Q: What does DFT (PBEsol) give for FeNbF$_6$ (Fm$\bar{3}$m)?
A: The lattice parameter a is 7.988 angstrom, the mass density is 3.425 g/cm³, the average distance from each atom to its closest neighbor is 1.974 angstrom, the d$_{min}$(Fe–first shell) is 2.028 angstrom and the longest Fe bond length in the first coordination shell is 2.028 angstrom.

Q: What does TASK give for NaAsS2 (C2/c)?
A: The calculated band-gap energy is 1.89 eV.
When NaAsS2 (P21/c) is measured, the band gap is 2.23 eV.

Q: What does DFT (PBEsol) give for TiTaMnNi (F-43m) (+1% biaxial strain in the (001) plane, other dimensions held)?
A: The density of states within about 0.2 eV of the Fermi energy is 1.102 states/eV per atom, the average v$_F$ is 2.838 10⁵ m/s, the strain energy E$_s$ is 3.817 meV/atom and the mean biaxial stress (tension positive) is 4.431 GPa.

Task: estimate the HSE06 hybrid DFT result for MgSc$_2$HfO$_6$ (R3).
Answer: ω$_{max}$(Γ) of the simulation cell 680.5 cm⁻¹

Task: estimate the DFT (PBEsol) result for Cd$_3$ZnSe$_3$Te (Cm) (-1.5% [100] uniaxial strain).
Answer: strain energy E$_s$ 0.948 meV/atom and uniaxial stress (+ tensile, − compressive) -0.717 GPa

Task: estimate the MS2 result for Ti$_2$InN (R3m) (remark: doubtful: it includes the strain energy of another functional's geometry).
Answer: E$_f$ -1.14 eV/atom

Q: What does HSE06 hybrid DFT give for Mg$_3$BN$_3$ (magnesium boron nitride) (P6$_3$/mmc) (at 4 GPa)?
A: The dilatation ΔV/V is -3.378 %.

Q: What does PET-OMAD-S (machine-learned potential) give for Ta$_2$Ti$_2$GeSi (P4mm) (sheared by +2.25% between the [110] and [001] axes)?
A: The lowest zone-centre optic mode frequency (negative when imaginary) is 73.33 cm⁻¹.

Task: estimate the DFT (PBEsol) result for Pd$_3$CuIn$_2$ (P4/mmm).
Answer: free-carrier plasma energy averaged over all directions 6.595 eV, ħω_p,ab 7.008 eV, Drude ħω_p (c-axis component) 5.678 eV, orientation-averaged ρλ product 9.654 10⁻¹⁶ Ω m², basal-plane ρλ 8.956 10⁻¹⁶ Ω m² and ρλ product along [001] 11.44 10⁻¹⁶ Ω m²

Q: What does MS0 give for NaAg$_2$AlF$_6$ (Fm$\bar{3}$m)?
A: The volume per atom is 12.5 Å³ per atom.

Task: estimate the HSE06 hybrid DFT result for Sr3Ga2SnSi (Imm2).
Answer: E$_f$ -0.57 eV/atom

Q: What does r2SCAN+SOC give for Al$_4$NSb$_3$ (I$\bar{4}$2m) (+4.5% uniaxial deformation along [110], cell otherwise fixed)?
A: The strain energy E$_s$ is 18.66 meV/atom and the uniaxial stress (+ tensile, − compressive) is 5.535 GPa.

Task: estimate the r2SCAN meta-GGA result for ZnInGaSe$_4$ (I$\bar{4}$).
Answer: volume per atom 25.7 Å³ per atom

Q: What does HSE06+D3(BJ) give for AgAuCl4 (C2/c)?
A: The E$_f$ is -0.45 eV/atom.

Task: estimate the HSE06 hybrid DFT result for NbWV$_2$Ge$_2$ (P4mm).
Answer: volume per atom 14.7 Å³ per atom

Q: What does DFT-LDA give for AlIn$_3$Te$_4$ (Pm$\bar{3}$m) (remark: doubtful)?
A: The density of states within about 0.2 eV of the Fermi energy is 0.360 states/eV per atom.

Task: estimate the N12 result for CrNiSe2 (P-31m) (remark: not the ground state).
Answer: volume per atom 15.2 Å³ per atom

Q: What does HSE06 hybrid DFT give for RbO (Immm)?
A: The calculated band-gap energy is 3.32 eV.

Q: What does SCAN+rVV10 give for BaMgAu$_2$V$_2$O$_8$ (P$\bar{3}$)?
A: The calculated band-gap energy is 1.81 eV.

Q: What does optB88-vdW give for In$_2$S$_2$Te (Immm)?
A: The lowest zone-centre optic mode frequency (negative when imaginary) is -44.41 cm⁻¹.

Task: estimate the HSE06 hybrid DFT result for CoPt$_4$ (I4/m).
Answer: density of states within about 0.4 eV of the Fermi energy 0.456 states/eV per atom, spin polarisation in the vicinity of the Fermi level -31.52 % and maximum spin magnetic moment on a single atom 2.508 Bohr magnetons

Task: estimate the HSE06 hybrid DFT result for WTa5C6 (C222).
Answer: volume per atom 13.6 Å³ per atom

Q: What does DFT-LDA give for NaK$_2$P (Fm$\bar{3}$m)?
A: The volume per atom is 27.2 Å³ per atom.

Q: What does PET-MAD-S 1.6 (machine-learned potential) give for SnGe$_7$C$_4$ (P3m1) (-0.5% [11$\bar{2}$0] uniaxial strain)?
A: The volume per atom is 15.8 Å³ per atom.

Task: estimate the r2SCAN meta-GGA result for Al$_2$S$_3$ (aluminium sulfide) (C2/m) (remark: without LO-TO splitting).
Answer: maximum zone-center phonon frequency (no LO-TO splitting) 480 cm⁻¹

Q: What does DFT (PBEsol) give for Si (silicon) (Ia$\bar{3}$) (+3% [001] uniaxial strain)?
A: The strain energy E$_s$ is 7.071 meV/atom and the uniaxial stress (+ tensile, − compressive) is 4.444 GPa.

Q: What does PET-OMAD-S (machine-learned potential) give for Sr$_3$CaAu$_4$Sb$_4$ (Fmm2)?
A: The elastic-constant Debye temperature T$_D$ is 202.2 K.

Task: estimate the HSE06 hybrid DFT result for Sr$_2$ZnO$_2$Br$_2$ (C2/m) (under biaxial strain of -1% in the (100) plane).
Answer: calculated direct gap E$_g$,dir 5.203 eV

Task: estimate the HSE06 hybrid DFT result for CuAuAgIn (P42/mmc).
Answer: density of states within about 0.2 eV of the Fermi energy 0.218 states/eV per atom

Task: estimate the r2SCAN meta-GGA result for LiTaIrAl (F$\bar{4}$3m) (at 8 GPa).
Answer: lattice parameter a 6.050 angstrom, mass density 12.21 g/cm³, average distance from each atom to its closest neighbor 2.620 angstrom, d$_{min}$(Li–first shell) 2.620 angstrom, longest Li bond length in the first coordination shell 2.620 angstrom and dilatation ΔV/V -3.783 %

Task: estimate the DFT (PBEsol) result for YGa$_4$ScN$_6$ (P3m1).
Answer: directionally averaged hole effective mass (harmonic mean) 0.604 m_e

Q: What does r2SCAN meta-GGA give for Cu$_4$ZrS$_4$ (I$\bar{4}$2m) (under biaxial strain of -1.6% in the (110) plane)?
A: The volume per atom is 18.0 Å³ per atom.